Computed values

Pb6C5Ge [P3m1]
functional: SevenNet-0 (machine-learned potential)
remark: without LO-TO splitting
highest phonon wavenumber at q = 0 (without LO–TO splitting): 525 cm-1

ZrS3, sheet
functional: HSEsol
VBM depth below vacuum: 6.55 eV

ordered NbAs₀.₅P₀.₅ [Imm2, no. 44], +1.6% biaxial strain in (001), no Poisson relaxation
functional: MACE-MPA-0 (machine-learned potential)
elastic strain energy: 11.48 meV per atom
⟨σ∥⟩ (tension positive): 6.543 GPa

HfSiO₄ [C2/c, no. 15]
functional: MACE-MPA-0+D3(BJ) (machine-learned potential)
V/N: 18.5 Å³/atom
experimental value: HfSiO4 (I41/amd): volume 10.73 Å³/atom (diffraction)